DFT results

## Ta3Ga2, thin (100)-oriented layer, film thickness ~10 Å
GGA-PBE results
electron work function: 4.1 eV

## NbSnS4 in P2/m, #10, freestanding sheet, 3 ML
RPBE results
electron work function: 5.6 eV

## pyrite-type rhodium diselenide, (001) surface plane, film thickness 9.1 Å
GGA-PBE results
electron work function: 4.7 eV

## K, (0001) film, about 8 Å thick, with Rb for the outermost K
PBE+D3(BJ) results
electron work function: 2.4 eV

## ordered Ta0.5Nb0.5C in P-6m2, #187, (11-20) surface plane, film thickness 6.2 Å
GGA-PBE results
electron work function: 4.1 eV

## rock-salt ZrC in Fm-3m, (001) surface, 4.7 Å film
optB88-vdW results
remark: doubtful
electron work function: 3.3 eV
measured: ZrC (Fm-3m): work function = 3.5 eV

## ordered YCI0.5Br0.5, freestanding sheet
DFT-LDA results
remark: doubtful
electron work function: 4.6 eV

## W3Ag in Pm-3m, #221, (111) surface plane, film thickness 6.9 Å
BLYP results
electron work function: 4.5 eV

## PtPb in P6_3/mmc, #194, (11-20) surface plane, film thickness 4.3 Å
GGA-PBE results
electron work function: 4.0 eV

## titanium monosilicide, thin (100)-oriented layer, ≈7 Å thick, Ti → Hf substitution at the outermost Ti sites
optB86b-vdW results
electron work function: 3.8 eV

## MoSeTe, neutral Mo-on-Se antisite defect (MoSe) in a sheet, calculated in a cell of 36 atoms
DFT-LDA results
remark: doubtful
electron work function: 4.4 eV

## TiVGeSi3 in C2, #5, (100) surface plane, film thickness 8.3 Å
WC results
electron work function: 4.2 eV